Calculated properties

Calculations on ordered In0.25Al0.75P0.25As0.75 in Pmm2 with r²SCAN yield a V/N of 23.5 Å^3/atom.

Calculations on epsilon-Ti2N in P42/mnm (-1.5% uniaxial strain along [110]) with GFN1-xTB (tight binding) yield a lowest zone-center optical phonon frequency (negative if imaginary) of -140.8 cm^-1.

Calculations on CdCu2SiSe4 in I-42m with BEEF-vdW (remark: doubtful: the gap is so narrow that the bands may be inverted) yield a directionally averaged hole effective mass (harmonic mean) of 0.180 m_e.

Calculations on AlCu4Mg in F-43m (same cell size and shape as MgCu4In) with r2SCAN+SOC yield a density of states N(E) averaged over approximately EF ± 0.2 eV of 0.461 states/eV per atom.

With GFN1-xTB (tight binding), we obtain for AgBrCl in P21/m (+2% uniaxial strain along [010]) (remark: doubtful: it relaxed to a cell whose proportions differ from the given one's by over 8%) a lowest zone-center optical phonon frequency (negative if imaginary) of 26.39 cm^-1.

Calculations on In2La3Zn in P4/mmm (+2.25% (001) biaxial strain) with r²SCAN yield a density of states N(E) averaged over approximately EF ± 0.2 eV of 0.838 states/eV per atom, an E_strained − E_unstrained of 5.228 meV atom⁻¹ and an average in-plane normal stress (+ tensile, − compressive) of 1.225 GPa.

Calculations on B2NP in P-4m2 (-1.2% (110) biaxial strain) with PBEsol yield a V/N of 8.4 Å^3/atom.

With PBEsol, we obtain for NaO6Pb2Sc in R3 (+1% biaxial strain parallel to (10-10), zero out-of-plane strain) (remark: doubtful) a static k value of 16.9.

With r2SCAN+rVV10, we obtain for CrCuTe4 in P2/m (+3% biaxial strain in the (100) plane) a total magnetic moment per atom of 0.49 μ_B/atom.

Calculations on B5N3P2 in Imm2 with r²SCAN yield a threshold energy for strong absorption (10 per micrometer) of 3.966 eV, a R(589 nm) of 21.99 %, an index of refraction at 589 nm of 2.766, an absorption index k at 589 nm of 0.006, an index of refraction at 193 nm of 3.300 and an absorption index k at 193 nm of 1.188.

With MACE-MPA-0 (machine-learned potential), we obtain for Ca2CoLa4Ni3 in Cm a transverse sound velocity vt of the polycrystalline aggregate of 1.589 km s⁻¹ and a Debye temperature from elastic constants of 178.1 K.

Calculations on Ru2Al3 in I4/mmm (-2% uniaxial strain along [100]) with HSE06 yield a density of states N(E) averaged over approximately EF ± 0.2 eV of 0.182 states/eV per atom, an E_strained − E_unstrained of 5.479 meV atom⁻¹ and a uniaxial stress (tension positive) of -6.627 GPa.

Calculations on LiNiScSi in F-43m (+2.4% (001) biaxial strain) with PET-OMat-S (machine-learned potential) yield a V/N of 13.7 Å^3/atom.

Calculations on CrMnNb2 in Fm-3m (uniaxially strained by +2% along [001], zero transverse strain) with r²SCAN yield a density of states N(E) averaged over approximately EF ± 0.2 eV of 0.834 states/eV per atom, a Fermi-surface average of vF of 3.912 10⁵ m/s, an E_strained − E_unstrained of 7.017 meV atom⁻¹ and a uniaxial stress (tension positive) of 7.631 GPa.

With r²SCAN, we obtain for CaMnF6 in R-3 (-4.5% uniaxial strain along [0001]) a maximum atom-resolved spin moment of 2.566 Bohr magnetons, an E_strained − E_unstrained of 2.859 meV atom⁻¹ and a uniaxial stress (tension positive) of -1.329 GPa.

With r²SCAN, we obtain for Li5AgCu4 in Cmmm (-1.5% uniaxial strain along [100]) a lattice parameter a of 3.682 Å, a cell parameter along the b axis of 19.75 Å, a c lattice constant of 3.749 Å, a mass per unit volume of 4.833 g/cc, an average distance from each atom to its closest neighbor of 2.564 Å and a minimum first-shell distance around Cu of 2.471 Å.

Calculations on ordered Mg0.2Cd0.8S0.2Se0.8 in R3m with PBEsol0 yield a calculated direct band gap of 2.376 eV.

Experimentally, CaSe (Fm-3m) has a band gap of 3.85 eV (NaCl structure, 2 K, indirect, X-Gamma). Calculations on B1 CaSe with GW (G0W0@LDA) yield a calculated electronic band gap of 3.24 eV.

With PBEsol, we obtain for CdHgZn2Te4 in P3m1 (remark: doubtful: the gap is so narrow that the bands may be inverted) an electron effective mass m* of 0.03 m_e.

Experimentally, GaP (P63mc) has a band gap of 2.19 eV (nanostructure, film, 10 K, photoluminescence excitation). With r2SCAN+D3(BJ)-ATM, we obtain for wurtzite GaP (-0.75% (10-10) biaxial strain) a calculated direct band gap of 1.696 eV.

With r2SCAN+SOC, we obtain for ordered Ga0.5Al1.5PBi in R3m (-0.75% (0001) biaxial strain) a V/N of 25.6 Å^3/atom.

With BEEF-vdW, we obtain for NbSe3TeW in P3m1 a density of states N(E) averaged over approximately EF ± 0.2 eV of 0.604 states/eV per atom, a G_Hill of 16.28 GPa, an isotropic Young's modulus in the Voigt–Reuss–Hill (VRH) scheme of 40.14 GPa, a stiffness matrix element C11 of 117.2 GPa, a stiffness matrix element C12 of 37.77 GPa and a stiffness matrix element C13 of 1.31 GPa.

Calculations on NiV4 in C2/m with PBEsol yield a calculated electronic band gap of 0.00 eV.

With r²SCAN, we obtain for Al3PdTi2 in R-3m a V/N of 15.8 Å^3/atom.